1. B6Mn5 (Cmmm, orthorhombic), spins ferromagnetic: DFT (r2SCAN) lattice parameter a 2.943 Å, unit-cell parameter b 20.53 Å, cell length c 2.989 Å, mass density 6.242 g cm⁻³, average nearest-neighbor distance 1.953 Å
2. Cl3CsIIn2Tl (Pm, monoclinic): DFT (PBEsol) θ_D from elastic constants 88.04 K
3. Ag2GeS3 (Cmc2_1, orthorhombic), +0.8% biaxial strain in the (100) plane: DFT (PBEsol) V/N 21.7 Å³/atom; vs measured: unstrained Ag2GeS3 (Cmc21): volume 22.06 Å³/atom (diffraction)
4. WPdTe3Se (P3m1): vdW-DF3-opt2 calculated band-gap energy 0.00 eV
5. CrN2W (R3m, rhombohedral), spins parallel: DFT (PBEsol) density of states N(E) averaged over approximately E_F ± 0.4 eV 0.668 states/eV per atom, near-E_F spin polarization 29.12 %, largest single-site spin moment (m_max) 1.478 Bohr magnetons
6. AlCo4GeMn2 (P4/mmm, tetragonal), +1.5% uniaxial strain along [001]: DFT (PBEsol) magnetization M 1.13 μB per atom
7. PbYZn (P6_3/mmc, hexagonal): DFT-LDA (remark: doubtful: it includes the strain energy of another functional's geometry) ΔE_f -0.53 eV atom⁻¹
8. Se2Sn (Pa-3, cubic): r²SCAN+rVV10 (remark: doubtful) density of states N(E) averaged over approximately E_F ± 0.4 eV 0.490 states/eV per atom
9. CuPt6Sb (P4/mmm, tetragonal), P4/mmm order with 33% unlike pairs: DFT (r2SCAN) V/N 15.5 Å³/atom
10. Mg2SSe5Zn4 (Cm, monoclinic): DFT (r2SCAN) V/N 23.3 Å³/atom
11. Hf4Ru5Zn (P4/mmm), at 15 GPa: DFT (r2SCAN) calculated band-gap energy 0.00 eV
12. Sb6ScY5 (C2/m, monoclinic), -0.75% biaxial strain in the (001) plane: HLE17 calculated band-gap energy 0.00 eV